Relaxed structures from a DFT study of Se on O's site in PbZrO3 (Pbam)

They can include metastable forms and reference structures, such as a clean host or a free molecule. Learned potentials proposed many of the starting structures, and made any amorphous part.

A periodic cell (O47Pb16SeZr16, charge +2), relaxed in r2SCAN with forces of up to 0.13 eV/Å left:
80
Lattice="-5.9157 0 8.2202 5.9157 0 8.2202 0 11.8259 0" pbc="T T T"
O -0.211 9.043 1.838
O 0.348 2.569 1.866
O -0.06 11.75 2.44
Se 0.151 5.895 2.642
Pb 1.198 1.352 4.107
O -1.323 1.784 4.105
O 1.916 3.929 4.094
O -1.828 7.836 4.123
O 1.37 10.083 4.126
Pb -1.196 10.439 4.083
Pb -1.902 4.23 4.164
Pb 1.83 7.653 4.328
O -3.024 5.941 5.834
O -0.061 11.761 5.811
O 2.958 0.026 6.009
O 2.862 6.013 5.958
O -2.972 0.017 6.098
Zr 1.466 4.436 6.071
O -0.064 5.855 6.123
Zr -1.475 7.386 6.127
Zr -4.346 10.323 6.12
Zr -1.504 1.46 6.171
Zr 4.396 1.479 6.173
O -2.725 3.117 6.246
Zr 1.528 10.418 6.219
O 0.215 2.811 6.341
O 3.248 3.167 6.374
O 2.805 8.795 6.388
O -3.095 8.765 6.478
O -0.112 8.915 6.46
Pb -1.506 4.5 8.026
Pb 1.654 7.38 8.02
Pb -4.652 1.34 8.054
Pb -1.245 10.327 8.124
Pb 4.711 10.34 8.139
O 4.768 1.132 8.207
O -1.122 1.167 8.218
Pb 1.301 1.624 8.202
O -4.071 4.574 8.224
O 1.747 4.623 8.196
O 4.167 7.104 8.22
O -4.753 10.689 8.201
O 1.125 10.818 8.223
Pb 4.156 4.472 8.272
O -1.858 6.961 8.253
Pb -4.202 7.409 8.292
O 2.677 8.872 9.844
O -3.108 8.776 10.022
O -0.147 8.957 9.959
O 0.372 2.694 10.119
O -2.36 3.249 10.081
O 3.244 3.155 10.128
Zr -4.19 3.974 10.19
Zr -1.378 7.495 10.247
Zr 4.199 7.684 10.222
Zr -1.451 1.402 10.254
Zr 4.403 1.457 10.256
Zr 1.403 4.492 10.255
O -0.169 5.807 10.311
Zr -4.384 10.374 10.268
Zr 1.48 10.456 10.276
O -3.057 0.133 10.356
O 2.921 0.05 10.41
O -3.931 6.118 10.479
O 2.91 5.989 10.559
O -0.084 11.76 10.727
Pb 1.197 1.584 12.311
O -1.316 1.864 12.332
O 1.581 4.132 12.325
O -1.678 7.585 12.291
O 1.362 9.961 12.314
Pb 1.727 7.306 12.424
Pb -1.631 4.26 12.477
Pb -1.158 10.373 12.478
O -0.026 11.787 14.047
O -0.031 5.856 14.305
Zr 1.426 4.423 14.446
Zr -1.398 7.345 14.403
O 0.221 2.769 14.525
O -0.178 8.996 14.527

A periodic cell (O47Pb16SeZr16, charge -1, atomic moments summing to 0.6 μB), relaxed in r2SCAN with forces of up to 0.19 eV/Å left:
80
Lattice="-5.9157 0 8.2202 5.9157 0 8.2202 0 11.8259 0" pbc="T T T"
O -0.419 9.149 1.837
O 0.321 2.681 1.857
Se 0.016 5.971 2.14
Zr 1.451 10.289 2.051
O -0.009 11.804 2.45
Pb -1.806 4.412 4.039
Pb 1.159 1.372 4.14
O -1.303 1.783 4.127
O 1.769 3.911 4.121
Pb 1.714 7.403 4.059
O 1.251 9.957 4.132
Pb -1.216 10.403 4.061
O -1.381 7.812 4.153
O -2.999 5.934 5.784
O 2.925 5.886 5.827
O -0.07 11.74 5.776
O -3.027 0.026 6.06
O 2.888 0.014 6.056
Zr 1.449 4.377 6.145
O -0.036 5.816 6.062
Zr -1.451 7.365 6.118
Zr -1.541 1.428 6.177
Zr 4.365 1.438 6.17
Zr 4.461 7.36 6.217
Zr -4.4 10.327 6.166
Zr 1.487 10.345 6.184
O -3.094 8.761 6.285
O 0.208 2.744 6.383
O -2.749 3.071 6.394
O 3.195 3.092 6.351
O 2.788 8.76 6.401
O -0.11 8.901 6.562
Pb 1.586 7.379 8.023
Pb -1.606 4.409 8.092
O -1.125 1.058 8.214
O 4.728 1.16 8.232
Pb -4.694 1.4 8.159
Pb 1.241 1.522 8.227
Pb 4.23 4.533 8.242
O 1.74 4.628 8.216
O -3.981 4.743 8.218
O -1.817 7.043 8.235
O 3.978 7.013 8.231
Pb -4.227 7.303 8.206
Pb -1.259 10.236 8.21
Pb 4.608 10.3 8.176
O -4.715 10.628 8.228
O 1.063 10.812 8.215
O 2.671 8.947 9.551
O -2.63 2.945 9.81
O 0.233 2.731 10.099
O -0.263 9.02 10.068
O 3.206 3.13 10.198
O -3.295 8.577 10.158
Zr -1.504 1.335 10.281
Zr 4.405 1.48 10.28
Zr -4.155 4.132 10.286
Zr 1.411 4.422 10.276
Zr -1.456 7.305 10.292
Zr 1.464 10.416 10.268
O 2.951 0.001 10.407
O 0.034 5.927 10.353
Zr 4.009 7.656 10.36
O -2.973 11.726 10.414
O -2.795 5.738 10.72
O 2.871 5.906 10.675
O -0.023 11.79 10.682
O -1.354 1.801 12.325
O 1.254 9.984 12.322
Pb -1.182 10.254 12.335
Pb 1.137 1.55 12.37
O 1.525 4.074 12.362
Pb 1.586 7.402 12.399
O -1.54 7.687 12.365
Pb -1.674 4.45 12.536
O -0.047 11.772 14.057
Zr 1.452 4.414 14.421
O -0.137 5.737 14.525
O 0.241 2.74 14.582
O -0.176 8.943 14.666

A periodic cell (O47Pb16SeZr16, charge -2), relaxed in r2SCAN with forces of up to 0.21 eV/Å left:
80
Lattice="-5.9157 0 8.2202 5.9157 0 8.2202 0 11.8259 0" pbc="T T T"
O 0.07 2.908 1.532
O -0.342 9.171 1.889
Zr -1.441 1.53 2.054
Se -0.016 5.85 2.227
O 0.134 0.118 2.361
O -1.206 1.836 4.103
O 1.657 3.921 4.114
Pb 1.764 7.316 4.081
O -1.8 7.93 4.137
O 1.315 10.087 4.125
Pb -1.164 10.461 4.118
Pb 1.302 1.412 4.152
Pb -1.653 4.441 4.264
O -2.976 5.936 5.754
O -0.026 5.904 5.825
O 2.872 6.004 5.889
O -0.031 11.81 5.883
O -2.899 11.772 6.001
O 2.977 11.813 6.022
Zr 1.507 4.429 6.133
Zr -4.383 10.352 6.146
Zr -1.523 1.485 6.167
Zr 4.374 1.5 6.171
O -2.881 2.996 6.186
Zr -4.444 4.41 6.216
Zr -1.437 7.397 6.157
Zr 1.52 10.371 6.186
O -3.171 8.707 6.4
O 2.815 8.816 6.449
O -0.152 8.966 6.394
O 0.139 2.861 6.452
O 3.018 2.98 6.486
Pb 1.685 7.38 8.043
Pb 4.674 10.358 8.133
O 4.655 1.077 8.209
O -1.261 1.182 8.242
Pb -4.717 1.446 8.188
Pb 1.276 1.617 8.175
O -3.946 4.637 8.247
O 1.726 4.782 8.215
O -1.745 7.082 8.219
O 4.039 7.147 8.242
Pb -4.227 7.304 8.231
Pb -1.266 10.385 8.212
O -4.696 10.65 8.232
O 1.103 10.772 8.231
Pb 4.411 4.388 8.266
Pb -1.383 4.453 8.485
O 2.584 8.859 9.839
O 0.251 2.826 10.001
O 3.178 3.161 10.109
O -3.246 8.625 10.102
O -0.315 9.137 10.126
O -3.457 2.115 10.231
Zr -1.515 1.52 10.281
Zr -4.05 4.066 10.261
Zr 1.556 4.489 10.28
O -0.149 5.795 10.29
Zr -1.471 7.435 10.287
Zr 4.153 7.708 10.289
Zr -4.366 10.354 10.278
Zr 1.488 10.504 10.287
O 3.004 0.037 10.438
O -2.666 11.465 10.448
O 0.031 0.1 10.714
O -2.934 5.93 10.727
O 2.762 6.105 10.707
Pb -1.44 4.465 12.039
Pb -1.246 10.357 12.218
O -1.294 1.854 12.347
O 1.37 4.175 12.345
O 1.398 10.024 12.318
Pb 1.184 1.503 12.372
O -1.531 7.738 12.358
Pb 1.675 7.366 12.53
O 0.068 0.076 14.061
Zr -1.429 7.38 14.414
O 0.106 6.018 14.53
O -0.166 9.005 14.647
O 0.058 2.948 14.713

A periodic cell (O47Pb16SeZr16, charge +5, atomic moments summing to 0.8 μB), relaxed in r2SCAN:
80
Lattice="-5.9157 0 8.2202 5.9157 0 8.2202 0 11.8259 0" pbc="T T T"
O 0.018 3.019 1.79
O -0.106 8.877 1.786
O 0.011 0.028 2.464
Se 0.021 5.906 3.948
O -1.283 7.379 4.044
Pb 1.123 1.424 4.116
O -1.4 1.814 4.091
O 1.268 4.424 4.054
Pb 2.109 7.817 4.086
O 1.326 10.04 4.082
Pb -1.143 10.426 4.05
Pb -2.109 4.104 4.186
O -0.037 0.003 5.682
O 0.031 5.946 5.699
O 3.02 5.902 5.839
O -2.958 5.859 5.932
O -3.026 0.045 5.988
O 2.879 0.086 5.95
Zr 4.36 1.493 6.125
Zr -1.56 1.446 6.186
Zr 1.636 4.389 6.213
Zr -1.66 7.466 6.181
Zr 1.52 10.413 6.171
O -2.873 3.057 6.34
Zr -4.498 4.508 6.288
Zr 4.424 7.383 6.272
O 2.904 8.835 6.279
O 0.097 2.924 6.417
O -3.069 8.831 6.39
O -0.105 8.928 6.418
O 3.069 3.04 6.468
Pb -4.693 1.484 8.15
Pb -1.277 4.286 8.073
O 1.297 4.9 8.137
O -1.282 6.956 8.124
Pb 1.197 7.601 8.11
Pb 4.686 10.457 8.116
O -1.191 1.099 8.184
O 4.726 1.122 8.2
Pb 1.255 1.547 8.214
Pb -1.239 10.354 8.216
O -4.733 10.679 8.198
O 1.196 10.722 8.184
O -4.691 4.913 8.287
O 4.667 6.962 8.271
Pb -4.654 7.64 8.254
Pb 4.432 4.368 8.469
O -2.865 2.958 9.828
O 0.048 2.966 9.898
O -0.082 8.898 9.868
O 2.953 2.957 9.987
O 2.719 8.758 9.966
Zr -4.211 4.285 10.148
Zr -1.48 7.376 10.14
O -3.046 8.801 10.127
Zr 4.346 1.465 10.243
Zr 1.446 4.487 10.184
Zr 4.19 7.554 10.172
Zr -4.372 10.422 10.229
Zr -1.49 1.454 10.266
O 3.206 5.705 10.323
Zr 1.493 10.431 10.268
O -2.968 0.034 10.436
O 3.054 11.717 10.386
O -2.947 5.899 10.506
O 0.043 5.966 10.598
O -0.045 11.796 10.556
O -1.292 1.83 12.303
O 1.493 4.103 12.299
Pb -1.405 4.7 12.336
O -1.374 7.702 12.304
O 1.222 9.962 12.294
Pb -1.229 10.461 12.298
Pb 1.161 7.41 12.375
Pb 1.149 1.618 12.47
O -0.025 5.897 13.99
O -0.127 11.715 14.086
Zr 1.51 10.384 14.313
O 0.204 2.777 14.53
O 0.012 8.809 14.673

A periodic cell (O47Pb16SeZr16, charge +4), relaxed in r2SCAN:
80
Lattice="-5.9157 0 8.2202 5.9157 0 8.2202 0 11.8259 0" pbc="T T T"
O 0.009 3.01 1.804
O -0.084 8.863 1.779
O 0.004 0.019 2.427
Se 0.026 5.919 3.883
O 1.31 4.382 4.043
O -1.31 7.424 4.032
Pb 1.102 1.415 4.125
O -1.383 1.739 4.097
Pb -2.092 4.088 4.145
Pb 2.099 7.815 4.094
O 1.316 10.089 4.086
Pb -1.138 10.45 4.061
O 0.014 5.929 5.67
O -0.044 11.816 5.726
O 3.018 5.916 5.883
O -3.033 0.041 5.996
O 2.875 0.095 5.955
O -2.972 5.869 5.986
Zr 4.354 1.499 6.128
Zr -1.575 1.451 6.193
Zr 1.621 4.401 6.183
Zr -1.645 7.452 6.161
Zr 1.532 10.407 6.179
Zr -4.491 4.502 6.286
Zr 4.428 7.391 6.276
O 0.084 2.912 6.404
O -2.906 3.027 6.394
O 3.056 3.045 6.44
O -3.028 8.852 6.377
O -0.07 8.911 6.424
O 2.956 8.882 6.357
Pb -1.276 4.309 8.067
O 1.264 4.871 8.127
O -1.262 6.964 8.12
Pb 1.199 7.571 8.114
Pb 4.69 10.454 8.123
O -1.189 1.09 8.193
O 4.707 1.129 8.197
Pb -4.694 1.492 8.157
Pb 1.244 1.551 8.193
Pb -1.241 10.341 8.188
O -4.72 10.688 8.194
O 1.189 10.756 8.189
O -4.731 4.897 8.295
O 4.693 6.952 8.277
Pb -4.644 7.614 8.256
Pb 4.441 4.384 8.458
O -2.875 2.951 9.832
O 0.037 2.959 9.897
O 2.743 8.783 9.941
O -0.069 8.903 9.853
O 2.948 2.958 10.022
Zr -1.479 7.383 10.144
O -3.026 8.82 10.096
Zr 4.341 1.46 10.241
Zr -4.212 4.287 10.163
Zr 1.435 4.483 10.188
Zr 4.191 7.556 10.176
Zr -4.367 10.417 10.227
Zr -1.493 1.454 10.263
O 3.176 5.717 10.294
Zr 1.486 10.431 10.264
O -2.961 0.029 10.434
O 3.04 11.721 10.38
O -2.943 5.912 10.468
O 0.045 5.972 10.561
O -0.043 11.802 10.587
O -1.29 1.846 12.304
O 1.386 4.125 12.305
O -1.292 7.691 12.308
O 1.223 9.951 12.293
Pb -1.229 10.46 12.299
Pb -1.362 4.687 12.351
Pb 1.151 7.406 12.376
Pb 1.138 1.638 12.467
O -0.032 5.891 14.024
O -0.136 11.706 14.078
Zr 1.513 10.377 14.316
O 0.188 2.772 14.543
O 0.042 8.797 14.69

A periodic cell (O47Pb16SeZr16, charge +3, atomic moments summing to 0.8 μB), relaxed in r2SCAN with forces of up to 0.12 eV/Å left:
80
Lattice="-5.9157 0 8.2202 5.9157 0 8.2202 0 11.8259 0" pbc="T T T"
O 0.118 2.899 1.716
O -0.192 8.975 1.818
O -0.008 0.003 2.42
Se 0.167 5.736 3.807
O 1.543 4.144 3.994
O -1.161 7.262 4.028
Pb -1.192 10.501 4.035
O -1.309 1.816 4.101
Pb -2.091 4.156 4.08
Pb 2.034 7.823 4.146
O 1.311 10.056 4.106
Pb 1.144 1.519 4.168
O -0.033 11.82 5.74
O 2.961 5.954 5.801
O 2.903 0.086 5.943
O -2.93 11.792 5.94
O -2.809 5.719 5.951
Zr 4.338 1.551 6.121
Zr -1.526 7.424 6.142
O -3.155 8.688 6.124
Zr -1.569 1.478 6.18
O 3.093 3.155 6.16
Zr 1.432 4.532 6.165
Zr 1.523 10.457 6.183
O 0.109 2.925 6.335
Zr 4.452 7.413 6.271
O 2.872 8.835 6.262
O -2.926 3.002 6.366
O -0.097 8.904 6.496
O 0.008 6.001 6.705
Pb -1.596 4.633 7.91
Pb -4.726 1.536 8.108
Pb 1.263 7.514 8.149
Pb 4.752 10.389 8.097
O -1.119 1.112 8.174
O 4.65 1.143 8.181
Pb 1.235 1.698 8.177
O 1.791 4.491 8.189
O -4.444 4.969 8.212
O -1.923 7.197 8.178
Pb -4.341 7.573 8.207
Pb -1.221 10.33 8.222
O -4.685 10.602 8.174
O 1.225 10.739 8.204
O 4.469 7 8.266
Pb 4.176 4.453 8.419
O -2.878 2.898 9.813
O -0.113 8.911 9.812
O 0.186 2.813 10.059
Zr -4.224 4.26 10.093
O 0.087 6.042 10.132
Zr -1.512 1.449 10.217
Zr 4.391 1.468 10.226
O 3.046 2.988 10.184
Zr 1.382 4.502 10.213
Zr -1.506 7.38 10.207
Zr 4.246 7.552 10.217
O 2.724 8.74 10.219
O -3.15 8.755 10.182
Zr -4.402 10.416 10.246
Zr 1.502 10.436 10.246
O 3.161 5.708 10.396
O -2.921 11.791 10.38
O -2.875 5.819 10.541
O 3.026 11.752 10.485
O -0.038 11.775 10.599
Pb 1.117 1.632 12.239
O -1.294 1.784 12.277
O 1.469 4.175 12.3
O -1.346 7.692 12.29
O 1.165 9.948 12.286
Pb -1.247 10.515 12.339
Pb 1.22 7.561 12.403
Pb -1.708 4.575 12.487
O -0.027 5.941 14.091
O -0.083 11.757 14.092
Zr 1.528 10.405 14.3
Zr 1.363 4.494 14.424
O 0.145 2.841 14.574
O -0.062 8.89 14.61

A periodic cell (O95Pb32SeZr32), relaxed in r2SCAN:
160
Lattice="0 11.8259 -8.2202 0 -11.8259 -8.2202 -11.8314 0 -8.2202" pbc="T T T"
O -8.883 -0.009 -22.476
O -10.521 -1.833 -20.546
Pb -10.646 1.378 -20.521
O -10.009 3.902 -20.536
O -5.916 0 -18.86
O -8.893 -0.007 -18.642
Zr -10.395 -7.385 -18.485
Zr -10.299 -1.502 -18.484
Zr -7.466 1.455 -18.505
Zr -10.392 4.438 -18.533
O -11.635 -8.997 -18.255
O -9.052 -3.095 -18.29
O -6.104 -2.816 -18.283
O -11.63 2.818 -18.264
O -5.729 2.817 -18.282
O -8.687 3.066 -18.169
Pb -10.592 -10.403 -16.538
O -10.069 4.787 -16.465
O -9.936 -7.08 -16.447
O -7.707 -4.762 -16.432
Pb -10.133 -4.492 -16.414
Pb -7.121 -1.523 -16.44
O -10.662 -1.159 -16.437
O -4.754 -1.121 -16.442
O -7.076 1.122 -16.442
O -1.169 1.16 -16.437
Pb -10.603 1.545 -16.447
Pb -4.71 1.525 -16.441
Pb -7.665 4.395 -16.44
O -7.711 7.068 -16.439
Pb -10.114 7.429 -16.437
O -8.465 -8.804 -14.843
O -11.635 2.836 -14.654
O -11.463 -9.167 -14.595
O -3.143 -3.088 -14.64
O -6.128 -2.798 -14.625
O -5.7 2.797 -14.624
O -8.685 3.091 -14.639
O -9.118 8.691 -14.603
O -9.161 -3.189 -14.54
O -2.668 3.191 -14.539
Zr -10.052 -7.704 -14.388
Zr -4.476 -7.395 -14.394
Zr -7.324 -4.483 -14.381
Zr -10.335 -1.474 -14.392
Zr -4.37 -1.454 -14.393
Zr -7.46 1.455 -14.394
Zr -1.496 1.476 -14.393
Zr -10.407 4.455 -14.392
Zr -4.506 4.484 -14.381
Zr -7.354 7.396 -14.394
Zr -10.313 10.345 -14.381
O -8.857 -0.045 -14.255
O -2.973 0.047 -14.254
O -5.844 -5.88 -14.249
O -5.989 5.878 -14.248
O -2.942 -5.915 -14.011
O -0.047 -0.065 -14.003
O -5.915 0 -14.015
O -11.784 0.066 -14.003
O -8.89 5.917 -14.011
O -8.712 -6.034 -13.941
O -3.122 6.038 -13.942
Pb -10.008 -4.411 -12.367
Pb -4.119 -4.433 -12.355
Pb -7.069 -1.488 -12.392
Pb -4.763 1.49 -12.392
Pb -7.711 4.434 -12.357
Pb -1.823 4.41 -12.366
Pb -4.751 -10.293 -12.27
O -7.275 -9.989 -12.332
O -4.284 -7.738 -12.328
Pb -1.79 -7.37 -12.344
O -7.445 -4.092 -12.326
O -1.612 -4.095 -12.332
O -10.542 -1.824 -12.332
O -4.589 -1.835 -12.348
Pb -1.171 -1.48 -12.324
Pb -10.66 1.482 -12.324
O -7.242 1.835 -12.349
O -1.289 1.825 -12.332
O -10.219 4.096 -12.332
O -4.385 4.093 -12.326
Pb -10.041 7.37 -12.344
O -7.548 7.738 -12.329
O -4.555 9.99 -12.333
Pb -7.081 10.295 -12.268
Pb -7.562 -7.326 -12.214
Pb -4.269 7.327 -12.212
O -8.822 -5.959 -10.652
O -2.969 -5.905 -10.652
O -5.916 0 -10.725
O -8.863 5.906 -10.652
O -3.01 5.96 -10.652
O -11.796 0.038 -10.614
O -0.035 -0.036 -10.615
O -0.001 5.913 -10.517
O -5.897 -5.899 -10.389
O -8.869 -0.017 -10.412
O -2.963 0.019 -10.412
O -5.935 5.9 -10.389
Zr -1.533 -10.322 -10.264
Zr -4.465 -7.388 -10.266
O 0 -5.913 -10.333
Zr -7.344 -4.429 -10.279
Zr -1.437 -4.44 -10.265
Zr -10.3 -1.486 -10.294
Zr -4.398 -1.437 -10.29
Zr -7.434 1.438 -10.29
Zr -1.531 1.487 -10.294
Zr -4.487 4.43 -10.279
Zr -7.367 7.389 -10.267
Zr -1.44 7.389 -10.312
Zr -4.365 10.373 -10.285
O -2.781 -8.73 -10.069
O -3.176 -3.081 -10.077
O -8.657 3.082 -10.076
O -9.052 -3.097 -10.033
O -6.09 -2.821 -10.007
O -0.198 -2.827 -10.035
O -5.742 2.822 -10.009
O -2.78 3.098 -10.034
O -0.203 9.01 -10.044
O -3.147 8.76 -9.95
Pb -4.296 -4.409 -8.391
Pb -7.535 4.411 -8.392
Pb -7.178 -1.53 -8.253
Pb -1.24 -1.423 -8.316
Pb -4.652 1.53 -8.254
Pb -1.698 -7.332 -8.195
O -4.124 -7.063 -8.211
O -1.895 -4.745 -8.227
O -10.653 -1.158 -8.225
O -4.799 -1.055 -8.24
O -7.033 1.058 -8.24
O -1.178 1.16 -8.226
Pb -1.717 4.398 -8.219
O -4.12 4.758 -8.219
O -1.762 7.04 -8.245
Pb -4.166 7.432 -8.219
Pb -1.227 10.282 -8.226
O -3.361 -3.016 -6.628
O -6.182 -2.762 -6.384
O -0.367 -2.658 -6.374
O -5.644 2.761 -6.383
O -2.71 3.138 -6.382
O -0.193 8.99 -6.433
Zr -1.78 -4.121 -6.167
Zr -4.452 -1.378 -6.164
Zr -7.379 1.38 -6.165
Zr -1.517 1.482 -6.161
Zr -1.424 7.372 -6.172
O -2.948 0.012 -6.036
O 0 5.913 -6.03
Se -0.002 -5.911 -5.94
O -5.916 0 -5.719
O -1.824 -3.9 -4.096
Pb -1.184 -1.376 -4.079
O -1.31 1.835 -4.106
O -2.939 0.008 -2.202

A periodic cell (O95Pb32SeZr32, charge +2), relaxed in r2SCAN:
160
Lattice="0 11.8259 -8.2202 0 -11.8259 -8.2202 -11.8314 0 -8.2202" pbc="T T T"
O -11.739 0.026 -22.295
O -10.501 -1.825 -20.549
O -9.94 3.861 -20.539
Pb -10.616 1.376 -20.447
O -5.897 0.018 -18.877
O -11.825 -0.021 -18.808
O -11.809 -5.902 -18.61
O -8.89 0.027 -18.64
Zr -10.388 -7.366 -18.465
Zr -10.273 -1.5 -18.489
Zr -7.439 1.462 -18.484
Zr -10.369 4.462 -18.54
O -9.055 -3.117 -18.301
O -6.097 -2.808 -18.285
O -11.592 2.821 -18.29
O -5.678 2.801 -18.28
O -8.62 3.129 -18.166
Pb -10.6 -10.331 -16.453
Pb -7.546 -7.424 -16.502
O -1.16 1.109 -16.45
Pb -10.587 1.561 -16.457
O -10.013 4.83 -16.474
O -7.727 7.148 -16.463
O -10.054 -6.987 -16.409
O -7.705 -4.698 -16.435
Pb -10.122 -4.456 -16.412
Pb -7.109 -1.529 -16.425
O -10.612 -1.213 -16.43
O -4.737 -1.126 -16.433
O -7.074 1.119 -16.43
Pb -4.676 1.548 -16.373
Pb -7.62 4.338 -16.359
Pb -10.169 7.357 -16.408
O -8.693 -8.988 -14.92
O -11.648 -8.924 -14.662
O -11.652 2.872 -14.659
O -8.727 3.028 -14.691
O -3.163 -3.14 -14.598
O -6.117 -2.784 -14.617
O -0.222 -2.771 -14.601
O -5.752 2.876 -14.638
O -2.798 3.026 -14.648
O -9.164 8.597 -14.526
Zr -10.073 -7.655 -14.383
Zr -7.254 -4.521 -14.432
O -9.148 -3.236 -14.423
Zr -10.343 -1.451 -14.412
Zr -4.353 -1.469 -14.381
Zr -7.449 1.448 -14.374
Zr -1.491 1.456 -14.378
Zr -10.37 4.448 -14.385
Zr -4.467 4.482 -14.368
Zr -7.322 7.395 -14.388
Zr -10.263 10.343 -14.379
O -2.889 -0.046 -14.267
O -11.683 6.026 -14.303
O -5.818 6.01 -14.308
O -8.706 11.667 -14.268
O -5.671 -5.77 -14.241
O -8.804 -0.095 -14.218
O -8.484 -6.222 -14.131
O -2.788 5.823 -14.066
O -2.829 -5.974 -14.003
O -5.86 0.035 -13.999
O -11.71 0.063 -13.961
O -8.761 5.838 -14.033
Se -11.466 -5.553 -13.489
Pb -4.084 -4.431 -12.403
O -7.512 -4.118 -12.358
Pb -1.136 -1.515 -12.355
Pb -7.047 -1.43 -12.381
Pb -10.037 7.398 -12.389
O -7.279 -9.975 -12.335
O -4.234 -7.743 -12.322
Pb -1.751 -7.35 -12.284
Pb -9.712 -4.097 -12.255
O -1.586 -4.077 -12.332
O -10.532 -2.009 -12.336
O -4.547 -1.835 -12.338
Pb -10.637 1.525 -12.303
Pb -4.742 1.476 -12.334
O -7.246 1.83 -12.328
O -1.29 1.78 -12.329
O -10.186 4.111 -12.33
O -4.312 4.111 -12.325
Pb -1.832 4.414 -12.261
Pb -7.693 4.47 -12.288
O -7.505 7.722 -12.336
O -4.542 9.98 -12.328
Pb -7.082 10.296 -12.34
Pb -4.692 -10.351 -12.192
Pb -7.548 -7.369 -12.207
Pb -4.227 7.487 -12.176
O -8.904 -5.844 -10.795
O -11.769 0.015 -10.669
O -5.893 0.004 -10.71
O -2.94 -5.898 -10.637
O -8.821 5.872 -10.63
O -2.951 5.909 -10.643
O -5.903 -5.928 -10.384
O -8.852 -0.037 -10.436
O -2.961 0.019 -10.387
O -5.916 5.912 -10.354
O -0.018 5.892 -10.351
Zr -1.509 -10.333 -10.259
Zr -4.438 -7.396 -10.265
Zr -1.403 -4.439 -10.269
O -9.126 -3.178 -10.3
Zr -4.374 -1.456 -10.291
Zr -10.349 -1.429 -10.254
Zr -7.439 1.447 -10.274
Zr -1.519 1.466 -10.283
Zr -4.486 4.458 -10.264
Zr -7.355 7.399 -10.279
Zr -1.434 7.397 -10.297
Zr -4.378 10.381 -10.258
Zr -7.275 -4.459 -10.224
O -6.084 -2.84 -10.079
O -0.179 -2.809 -10.075
O -2.729 -8.717 -10.005
O -3.127 -3.074 -10.035
O -11.606 2.815 -10.031
O -5.731 2.826 -9.997
O -8.676 3.067 -9.993
O -2.748 3.099 -10.039
O -3.195 8.723 -9.998
O -0.216 9.015 -10.042
Pb -4.248 -4.438 -8.378
Pb -1.244 -1.439 -8.345
O -4.11 -7.04 -8.221
O -1.755 -4.72 -8.198
Pb -7.166 -1.483 -8.24
O -10.586 -1.24 -8.229
O -4.786 -1.128 -8.232
O -7.01 1.008 -8.238
O -1.141 1.14 -8.217
Pb -4.661 1.558 -8.248
Pb -1.707 4.418 -8.245
O -4.095 4.781 -8.217
O -1.766 7.086 -8.232
Pb -4.185 7.417 -8.207
Pb -1.241 10.28 -8.182
Pb -1.73 -7.417 -8.117
O -3.398 -3.146 -6.476
O -5.784 2.905 -6.472
O -0.387 -2.633 -6.377
O -2.78 3.041 -6.425
O -6.237 -2.681 -6.337
Zr -1.722 -4.184 -6.184
Zr -4.42 -1.389 -6.175
Zr -1.499 1.484 -6.159
Zr -4.428 4.416 -6.162
Zr -1.399 7.373 -6.174
Zr -7.353 1.397 -6.145
O -2.836 -0.095 -6.03
O -5.799 0.08 -5.73
O -1.893 -3.881 -4.084
Pb -1.258 -1.405 -4.133
O -1.297 1.842 -4.104
O -2.942 0.021 -2.234
